We ran DFT (r2SCAN) on the vanadium chromium oxide VCrO2 (R-3m) (remark: not the ground state; doubtful: it relaxed to a cell whose proportions differ from the given one's by over 8%) and found that its net magnetic moment is 1.50 μB/atom. We ran hybrid DFT (HSE06) on CCe2N2O2 (P-3m1) (using the Yb2CN2O2 cell parameters) and found that its net magnetic moment is 0.29 μB/atom. We ran DFT (PBEsol) on the palladium iron oxide PdFeO2 (R-3m) and found that its net magnetic moment is 0.26 μB/atom. When PTeU (P4/nmm) is calculated with DFT (PBEsol), the net magnetic moment is 0.53 μB/atom. As measured, PTeU (I4/mmm) has a saturation moment per atom of 0.4567 μB (5 K, spontaneous moment from easy-axis magnetisation). When the Zr-Co compound ZrCo5 (F-43m) is calculated with DFT (r2SCAN), the net magnetic moment is 1.28 μB/atom. When the Ti-Fe-In compound TiFe2In (P4/mmm) (ferromagnetic alignment) is calculated with TM, the net magnetic moment is 0.18 μB/atom. We ran DFT (PBEsol) on the Ta-Mn-Al compound Ta2Mn3Al (Cmmm) (using the V2Mn3Al cell parameters) and found that its net magnetic moment is 0.23 μB/atom. When Na2SrMnP2O8 (P-3m1) (on the lattice of Na2BaMnP2O8) is calculated with HLE16, the net magnetic moment is 0.36 μB/atom. We ran PBEsol+SOC on Mg2MoInO6 (R3) (+2% biaxial strain in the (0001) plane) and found that its net magnetic moment is 0.10 μB/atom. When the titanium cobalt selenide Ti4CoSe8 (C2/m) is calculated with hybrid DFT (HSE06), the net magnetic moment is 0.10 μB/atom. We ran DFT (r2SCAN) on the Ta-Fe-Ni compound TaFeNi2 (P4/mmm) and found that its net magnetic moment is 0.22 μB/atom. When CrGaB2O6 (R-3) (spins 120° spiral) is calculated with AM05, the net magnetic moment is 0.00 μB/atom. When the calcium vanadium iridium germanide CaVIrGe2 (I-4m2) is calculated with DFT-LDA, the net magnetic moment is 0.10 μB/atom. When LaMnO6Sb (P312) (biaxially strained by -1% in the (0001) plane) is calculated with PBEsol+U, the net magnetic moment is 0.33 μB/atom. When the Fe-Co-Pt compound Fe3Co3Pt2 (Fmmm) (biaxially strained by -2.25% in the (010) plane) is calculated with hybrid DFT (HSE06) (remark: doubtful: the cells may be in different spin or electronic states, so their differences needn't come from the stated change), the net magnetic moment is 1.97 μB/atom. We ran MVS on the gadolinium chromium oxide Gd2CrO6 (I-42m) and found that its net magnetic moment is 1.56 μB/atom. We ran vdW-DF2 on the Ba-Mn-Sn compound BaMn2Sn2 (I4/mmm) and found that its net magnetic moment is 0.00 μB/atom. We ran DFT (r2SCAN) on L12 Co3Ti (Pm-3m) (+0.8% [111] uniaxial strain) (remark: doubtful) and found that its net magnetic moment is 0.70 μB/atom. When LaIrSbO6 (P312) is calculated with PBEsol+SOC, the net magnetic moment is 0.02 μB/atom. When C14H12CoN2O10 (P-1) (at 2 GPa) is calculated with mTASK, the net magnetic moment is 0.08 μB/atom. We ran hybrid DFT (HSE06) on the lithium manganese tin selenide Li2MnSnSe4 (I-4) and found that its net magnetic moment is 0.00 μB/atom. When triiron boride (I-42m) is calculated with DFT (r2SCAN), the net magnetic moment is 1.68 μB/atom. When the calcium cobalt copper oxide Ca2CoCuO4 (Immm) (ordered, space group Immm, 100% unlike pairs) is calculated with r²SCAN+rVV10, the net magnetic moment is 0.38 μB/atom. We ran r²SCAN-L on the Ti-Co-Ni-Ir compound Ti2Co4NiIr (P4/mmm) (using the Ti2Co4IrPt cell parameters) and found that its net magnetic moment is 0.55 μB/atom. We ran hybrid DFT (HSE06) on the scandium iron carbide ScFeC2 (P4/nmm) and found that its net magnetic moment is 0.64 μB/atom. When Co8PtIr (P3m1) is calculated with mTASK, the net magnetic moment is 1.59 μB/atom. We ran hybrid DFT (HSE06) on the La-Y-Pt-Ni compound LaYPt4Ni6 (Immm) (alternating spin-up and spin-down (010) planes) (remark: doubtful) and found that its net magnetic moment is 0.00 μB/atom. When Sc4TiAsTe2 (P2/m) is calculated with PBEsol+SOC (remark: not the ground state), the net magnetic moment is 0.37 μB/atom. When the barium iron lead oxide Ba2FePbO6 (Fm-3m) (P = 9 GPa) is calculated with hybrid DFT (HSE06) (remark: not the ground state), the net magnetic moment is 0.40 μB/atom. We ran DFT (PBEsol) on the Fe-Pt-Ni compound Fe6PtNi (Fm-3m) (+2.25% biaxial (110) strain at constant perpendicular cell length) (remark: doubtful) and found that its net magnetic moment is 2.13 μB/atom. We ran HSEsol on the Ni-In compound Ni6In (R-3) and found that its net magnetic moment is 0.68 μB/atom. When the Mn-Co-Pt compound Mn3Co4Pt (P-4m2) is calculated with DFT (PBEsol) (remark: doubtful), the net magnetic moment is 0.27 μB/atom.